r2SCAN+rVV10 predicts that YIn2S4 in Imma has a magnetic moment of 0.00 μB per atom. DFT (PBEsol) predicts that Cs3KO in P6_3/mmc has a magnetic moment of 0.00 μB per atom. HSE06 hybrid DFT predicts that Y4O5S in P-3m1 has a calculated band gap of 4.24 eV. r2SCAN+rVV10 predicts that LiInTe2 (lithium indium ditelluride) in R-3m has a magnetic moment of 0.00 μB per atom. r2SCAN meta-GGA predicts that LiVS2 (lithium vanadium disulfide) in C2/m has a lead of parallel spins over the best other order of -6 meV per magnetic atom. r2SCAN meta-GGA predicts that ordered Cs1.5K0.5ReN3 in Aem2 has a magnetic moment of 0.00 μB per atom. Experiment gives Mg2Cu (Fddd) a volume of 18.22 Å³/atom (diffraction). r2SCAN+rVV10 gives Mg2Cu in Fddd a volume of 17.6 Å³ per atom. r2SCAN meta-GGA gives the Fe2CoNi (1 0 4) surface in Pmmm a work function of 4.79 eV. r2SCAN meta-GGA predicts that the LiLaMg2 (1 3 0) surface in Cmcm has a work function of 3.14 eV. r2SCAN+rVV10 predicts that RbTlIn2Se4 in P4/nbm (temperature: 300) has a lattice thermal conductivity in its best direction at 300 K by the Boltzmann equation in r2SCAN of 1.13 W/(m K), a mean lattice thermal conductivity with one isotope of each element at 300 K by the Boltzmann equation in r2SCAN of 0.63 W/(m K), a share of the heat-carrying phonons' scattering that is by four-phonon collisions at 300 K by the Boltzmann equation in r2SCAN of 24.0 %, a free path beyond which half of the heat is carried at 300 K by the Boltzmann equation in r2SCAN of 3.3 nm, a lattice thermal conductivity along a at 300 K by the Boltzmann equation in r2SCAN of 0.37 W/(m K) and a lattice thermal conductivity along b at 300 K by the Boltzmann equation in r2SCAN of 0.37 W/(m K). DFT (PBEsol) predicts that Dy2HfRu3 in P4/mmm has a density of 12.48 g/cm³ and a states at Fermi level of 0.51 per eV per atom. time-dependent LDA predicts that Li2ThS3 in C2/m has a main peak of electron energy loss by TDDFT of 17.1 eV. r2SCAN meta-GGA predicts that Li4CoH4 in I4/m has a density of 2.04 g/cm³, an energy above competing phases of 117 meV/atom, a cohesive energy of 2.56 eV/atom and a states at Fermi level of 0.08 per eV per atom. r2SCAN+rVV10 predicts that Ag2ZnSnTe4 in I-4 (temperature: 300) has a lattice thermal conductivity in its best direction at 300 K by the Boltzmann equation in r2SCAN of 1.53 W/(m K), a mean lattice thermal conductivity with one isotope of each element at 300 K by the Boltzmann equation in r2SCAN of 1.48 W/(m K), a share of the heat-carrying phonons' scattering that is by four-phonon collisions at 300 K by the Boltzmann equation in r2SCAN of 28.6 %, a free path beyond which half of the heat is carried at 300 K by the Boltzmann equation in r2SCAN of 75.4 nm, a lattice thermal conductivity along a at 300 K by the Boltzmann equation in r2SCAN of 1.45 W/(m K) and a lattice thermal conductivity along b at 300 K by the Boltzmann equation in r2SCAN of 1.45 W/(m K). HSE06, on the structure from r2SCAN+U, of the electrons alone, at long wavelengths gives Na4CaFe3(PO4)4 in P-1 a refractive index of 1.664 and a birefringence of 0.023. r2SCAN meta-GGA predicts that PbZr2O2 in I4/mmm has a spread of the superconducting gap over the Fermi surface in r2SCAN of 61 %, a coherence length without defects in r2SCAN of 131 nm, a London penetration depth without defects in r2SCAN of 63 nm, a product of λ and the phonons' mean square energy in r2SCAN of 339 meV², a logarithmic mean energy of the phonons that couple in r2SCAN of 11.7 meV and a depairing current density without defects of 19 MA/cm². r2SCAN meta-GGA gives Rb2Si2O5 (rubidium disilicate) in C2/c a bulk modulus of 29 GPa. r2SCAN meta-GGA gives RuAs4 in P-1 a bulk modulus of 118 GPa. r2SCAN meta-GGA predicts that PdIBr in I-4 has a shear modulus of 7 GPa and a Young's modulus of 19 GPa. DFT (PBEsol) predicts that Tc5Si3 in I4/mcm has a logarithmic mean energy of the phonons that couple of 16.8 meV, a London penetration depth without defects of 94 nm, a coherence length without defects of 12 nm, a spread of the superconducting gap over the Fermi surface of 34 % and a product of λ and the phonons' mean square energy of 405 meV². r2SCAN meta-GGA predicts that ZrNbC2 in P4/mmm (spin-orbit: if heavy) has a logarithmic mean energy of the phonons that couple in r2SCAN, with any correction for spin-orbit coupling of 26.7 meV, a London penetration depth without defects in r2SCAN, with any correction for spin-orbit coupling of 44 nm, a coherence length without defects in r2SCAN, with any correction for spin-orbit coupling of 58 nm, a spread of the superconducting gap over the Fermi surface in r2SCAN, with any correction for spin-orbit coupling of 77 % and a product of λ and the phonons' mean square energy in r2SCAN, with any correction for spin-orbit coupling of 1225 meV². As measured, GeS (orthorhombic (GeS-type, Pnma)) has an ionisation energy of 5.7 eV (photoemission). r2SCAN+D4 gives the alpha-germanium(II) sulfide (1 0 0) surface an ionization energy of 5.05 eV. r2SCAN meta-GGA gives BeSiP2 in I-42d a density of 2.46 g/cm³, an energy above competing phases of -153 meV/atom and a cohesive energy of 4.27 eV/atom. perturbation theory (r2SCAN) gives orthorhombic perovskite barium hafnium sulfide (temperature: 600, bands: hse06, carriers: electrons, doping: 19) an electronic permittivity, as AMSET was given it of 7.7. r2SCAN meta-GGA gives the MgBe3Te4 (1 0 2) surface in I-42m a surface energy of 0.37 J/m². Boltzmann equation in r2SCAN+rVV10 gives ordered SnTe0.2S0.8 in Cc (temperature: 300) a mean lattice thermal conductivity at 300 K by the Boltzmann equation in r2SCAN of 1.20 W/(m K), a lattice thermal conductivity in its worst direction at 300 K by the Boltzmann equation in r2SCAN of 0.64 W/(m K), a ratio of the best direction's lattice thermal conductivity to the worst's at 300 K by the Boltzmann equation in r2SCAN of 2.91, a mean width of the phonons, as a share of their frequency, at 300 K by the Boltzmann equation in r2SCAN of 2.61 % and a share of the lattice thermal conductivity that is tunnelling between modes at 300 K by the Boltzmann equation in r2SCAN of 13.21 %. r2SCAN meta-GGA gives ZnAl3SiAs5 in R3m a volume of 22.5 Å³ per atom. r2SCAN meta-GGA predicts that Li2Hg in P6_222 has a ratio of the second-greatest to the greatest of the three principal plasma energies of 0.93, a share of sunlight that a flat surface absorbs of 22 %, a transmittance of daylight through a film 10 nm thick of 36 %, a plasmonic quality −ε1/ε2 at 300 nm of 1.08, a reflectance at 300 nm of 56 % and a contrast of the reflectance between polarisations at 300 nm of 12 points. r2SCAN meta-GGA gives Ba3Zn7O10 in Pmmm a volume of 12.9 Å³ per atom. r2SCAN+U gives Al2VO4 in Imma a bulk modulus of 216 GPa. r2SCAN meta-GGA gives Sc4As3S in Cmmm a volume of 19.8 Å³ per atom. Boltzmann equation in PET-MAD, on a structure that the potential relaxed and DFT didn't gives K6Mg3As4S13 in R3c (temperature: 300) a share of the lattice thermal conductivity that is tunnelling between modes at 300 K by the Boltzmann equation in a learned potential of 67.39 %, a share of the heat-carrying phonons' scattering that is by four-phonon collisions at 300 K by the Boltzmann equation in a learned potential of 23.0 %, a free path beyond which half of the heat is carried at 300 K by the Boltzmann equation in a learned potential of 8.0 nm, a lattice thermal conductivity along a at 300 K by the Boltzmann equation in a learned potential of 0.32 W/(m K), a lattice thermal conductivity along b at 300 K by the Boltzmann equation in a learned potential of 0.32 W/(m K) and a lattice thermal conductivity along c at 300 K by the Boltzmann equation in a learned potential of 0.36 W/(m K).